Task: estimate the r²SCAN result for WPtAl (P4/nmm, no. 129).
Answer: volume 15.2 Å³/atom

Task: estimate the PET-MAD-S 1.6 (machine-learned potential) result for antifluorite Rb2Se (Fm-3m).
Answer: volume 43.2 Å³/atom
When it is measured, the volume is 42.97 Å³/atom (diffraction).

Task: estimate the PET-OMat-S (machine-learned potential) result for TiNiB4 (Cmmm, no. 65).
Answer: volume 8.3 Å³/atom

Q: What does GGA-PBEsol give for BaTiO3 (R-3, no. 148)?
A: The volume is 14.0 Å³/atom.
Experimentally, BaTiO3 (R3m) has a volume of 12.84 Å³/atom (diffraction).

Q: What does GGA-PBEsol give for Mg2SnS3O (Cm)?
A: The volume is 21.3 Å³/atom.

Q: What does SevenNet-0 (machine-learned potential) give for Ti4RhCu3 (P4mm, no. 99)?
A: The volume is 14.8 Å³/atom.

Q: What does GFN1-xTB (tight binding) give for InAl5PAs5 (Pmm2) (at 4 GPa)?
A: The volume is 21.1 Å³/atom.

Task: estimate the r²SCAN result for Ti5W (P-1, no. 2).
Answer: volume 16.9 Å³/atom